{"compound": "V-Mo-Tc compound V6MoTc2", "space_group": "P-3m1, no. 164", "method": "the RPA on formation and cohesion (on r2SCAN's orbitals)", "ACFDT-RPA formation energy [eV per atom]": -0.26}
{"compound": "P2O5", "space_group": "P41212, no. 92", "experimental value": "P4O10 (hexagonal, R3c): cohesive energy = 4.9512 eV per atom (0 K); P4O10 (phase not stated): formation enthalpy = -2984 kJ/mol (298 K, relative to white P)", "method": "the RPA on formation and cohesion (on r2SCAN's orbitals)", "ACFDT-RPA formation energy [eV per atom]": -2.05, "cohesive energy in the random-phase approximation [eV per atom]": 4.76}
{"compound": "Ca2CoSi", "space_group": "P4/nmm", "method": "the RPA on formation and cohesion (on r2SCAN's orbitals)", "remark": "from ferromagnetic hcp Co", "ACFDT-RPA formation energy [eV per atom]": -0.31}
{"compound": "Zr-W-Os compound Zr3WOs3", "space_group": "R-3, no. 148", "method": "the RPA on formation and cohesion (on r2SCAN's orbitals)", "remark": "from hcp Zr", "ACFDT-RPA formation energy [eV per atom]": -0.37}
{"compound": "C15 ZrZn2", "experimental value": "formation enthalpy = -148 kJ/mol, or -0.512 eV/atom (298 K)", "method": "the RPA on formation and cohesion (on r2SCAN's orbitals)", "remark": "from hcp Zr", "ACFDT-RPA formation energy [eV per atom]": -0.28}
{"compound": "SnTa2O6 (tin tantalum oxide)", "space_group": "C2/c, no. 15", "method": "the RPA on formation and cohesion (on r2SCAN's orbitals)", "remark": "from white Sn", "ACFDT-RPA formation energy [eV per atom]": -2.69}
{"compound": "rock-salt LaTe", "space_group": "Fm-3m", "experimental value": "formation enthalpy = -279.2 kJ/mol (298 K, Knudsen effusion mass spectrometry)", "method": "the RPA on formation and cohesion (on r2SCAN's orbitals)", "ACFDT-RPA formation energy [eV per atom]": -1.69}
{"compound": "Zr-Be compound ZrBe2", "space_group": "P6/mmm, no. 191", "method": "the RPA on formation and cohesion (on r2SCAN's orbitals)", "remark": "from hcp Zr", "ACFDT-RPA formation energy [eV per atom]": -0.20}
{"compound": "NaCl-type SrSe", "experimental value": "formation enthalpy = -385.8 kJ/mol (298 K), cohesive energy = 776 kJ/mol (heats of formation)", "method": "the RPA on formation and cohesion (on r2SCAN's orbitals)", "ACFDT-RPA formation energy [eV per atom]": -2.37, "cohesive energy in the random-phase approximation [eV per atom]": 4.32}
{"compound": "Lu-Re-Al compound Lu2ReAl3", "space_group": "P63/mmc, no. 194", "method": "the RPA on formation and cohesion (on r2SCAN's orbitals)", "ACFDT-RPA formation energy [eV per atom]": -0.47, "cohesive energy in the random-phase approximation [eV per atom]": 4.74}
{"compound": "scheelite-type HfSiO4", "space_group": "I41/a, no. 88", "experimental value": "HfSiO4 (I41/amd): formation enthalpy = -2050 kJ/mol (powder, 298 K, drop solution calorimetry)", "method": "the RPA on formation and cohesion (on r2SCAN's orbitals)", "ACFDT-RPA formation energy [eV per atom]": -3.39, "cohesive energy in the random-phase approximation [eV per atom]": 6.83}
{"compound": "Fe-Al compound FeAl", "space_group": "P4/mmm, no. 123", "experimental value": "FeAl (Pm-3m): formation enthalpy = -50 kJ/mol (thermochemical measurement)", "method": "the RPA on formation and cohesion (on r2SCAN's orbitals)", "ACFDT-RPA formation energy [eV per atom]": -0.26, "cohesive energy in the random-phase approximation [eV per atom]": 3.98}
{"compound": "Ti-Ni-Pd compound Ti4Ni3Pd9", "space_group": "P-6m2, no. 187", "method": "the RPA on formation and cohesion (on r2SCAN's orbitals)", "remark": "from hcp Ti", "ACFDT-RPA formation energy [eV per atom]": -0.61}
{"compound": "MnFe3Co4", "space_group": "R-3m", "method": "the RPA on formation and cohesion (on r2SCAN's orbitals)", "remark": "from α-Mn and ferromagnetic hcp Co", "ACFDT-RPA formation energy [eV per atom]": -0.10}
{"compound": "Cs2Pt2In", "space_group": "Immm", "method": "the RPA on formation and cohesion (on r2SCAN's orbitals)", "ACFDT-RPA formation energy [eV per atom]": -0.21}
{"compound": "Ta4BC3", "space_group": "Pm-3m, no. 221", "method": "the RPA on formation and cohesion (on r2SCAN's orbitals)", "ACFDT-RPA formation energy [eV per atom]": -0.73, "cohesive energy in the random-phase approximation [eV per atom]": 8.13}